We ran CHGNet 0.3.0 (machine-learned potential) on the tungsten molybdenum silicide W2MoSi6 (C222) (remark: without LO-TO splitting) and found that its top zone-centre optical mode is 319 1/cm.
When zinc-blende indium(III) nitride (+2% (111) biaxial strain) is calculated with GGA-PBE (remark: without LO-TO splitting), the top zone-centre optical mode is 426 1/cm. Experiment gives InN (F-43m) a highest zone-centre phonon of 457 cm⁻¹ (film, Raman scattering).
When Ga4Al4P7Sb (Pm) is calculated with GFN1-xTB (tight binding) (remark: without LO-TO splitting), the top zone-centre optical mode is 394 1/cm.
When the lead zirconium ruthenium oxide Pb2ZrRuO6 (Pmm2) is calculated with SevenNet-0 (machine-learned potential) (remark: without LO-TO splitting), the top zone-centre optical mode is 601 1/cm.
We ran PBE+D3(BJ) on Ge2CO2 (I-4m2) (-2.4% (001) biaxial strain) (remark: without LO-TO splitting) and found that its top zone-centre optical mode is 812 1/cm.
We ran r2SCAN+rVV10 on MoSTe (R3m) (+2.4% biaxial strain in the (0001) plane) (remark: without LO-TO splitting) and found that its top zone-centre optical mode is 403 1/cm.
When Be2InN2Cl (P-6m2) is calculated with GGA-PBE (remark: without LO-TO splitting), the top zone-centre optical mode is 753 1/cm.
When the chromium manganese aluminum nitride CrMn2AlN (P4/mmm) is calculated with PET-OMat-S (machine-learned potential) (remark: without LO-TO splitting), the top zone-centre optical mode is 665 1/cm.
We ran PET-OMat-S (machine-learned potential) on rock-salt niobium(IV) carbide (Fm-3m) (-1.6% (001) biaxial strain) (remark: without LO-TO splitting) and found that its top zone-centre optical mode is 534 1/cm. As measured, unstrained NbC (Fm-3m) has a zone-centre TO phonon of 17 THz (zone-centre optical mode, TO and LO not distinguished).
When B2NP (R3m) (-2% biaxial strain in the (0001) plane) is calculated with PET-MAD-S 1.6 (machine-learned potential) (remark: without LO-TO splitting), the top zone-centre optical mode is 1012 1/cm.
When PbSn2SSe2 (P-3m1) is calculated with PET-OMat-S (machine-learned potential) (remark: without LO-TO splitting), the top zone-centre optical mode is 183 1/cm.
We ran r2SCAN meta-GGA on HgZn2STe2 (P3m1) (remark: without LO-TO splitting) and found that its top zone-centre optical mode is 302 1/cm.
When a two-dimensional crystal of tantalum(IV) sulfide (biaxial in-plane strain ε = +1.6%) is calculated with CHGNet 0.3.0 (machine-learned potential) (remark: without LO-TO splitting), the top zone-centre optical mode is 341 1/cm.
When the barium zirconium lead oxide Ba2ZrPbO6 (Fm-3m) is calculated with GGA-PBEsol (remark: without LO-TO splitting), the top zone-centre optical mode is 746 1/cm.
When SnSi2Ge3 (Imm2) (-0.5% strain applied along the [001] axis) is calculated with r2SCAN meta-GGA (remark: without LO-TO splitting), the top zone-centre optical mode is 406 1/cm.
We ran GGA-PBE on AlB2-type zirconium boride (+2.4% strain applied along the [11-20] axis) (remark: without LO-TO splitting) and found that its top zone-centre optical mode is 757 1/cm.
When Pd2HgAg intermetallic (C2/m) is calculated with GGA-PBE (remark: without LO-TO splitting), the top zone-centre optical mode is 182 1/cm.
We ran GGA-PBEsol on a two-dimensional crystal of zirconium tin sulfide ZrSnS4 (ε_yy = +2.4%, other strain components zero, y in-plane and ⊥ shortest lattice vector) (remark: without LO-TO splitting) and found that its top zone-centre optical mode is 339 1/cm.
We ran EAM (force field) on Co2Ni2Cu4Al7 intermetallic (P3m1) (remark: without LO-TO splitting) and found that its top zone-centre optical mode is 323 1/cm.
We ran MACE-MPA-0 (machine-learned potential) on the barium calcium hafnium oxide BaCaHf2O6 (P4/mmm) (remark: without LO-TO splitting) and found that its top zone-centre optical mode is 810 1/cm.
When the sodium scandium zinc arsenide NaScZn4As4 (P2/m) is calculated with PET-OMat-S (machine-learned potential) (remark: without LO-TO splitting), the top zone-centre optical mode is 221 1/cm.
When Sn3GeSi2N8 (Pm) is calculated with PET-OMAD-S (machine-learned potential) (remark: without LO-TO splitting), the top zone-centre optical mode is 954 1/cm.
When RuSi2 (Fm-3m) is calculated with SCAN (remark: without LO-TO splitting), the top zone-centre optical mode is 273 1/cm.
When SnGeO4 (Cmmm) is calculated with PET-MAD-S 1.6 (machine-learned potential) (remark: without LO-TO splitting), the top zone-centre optical mode is 801 1/cm.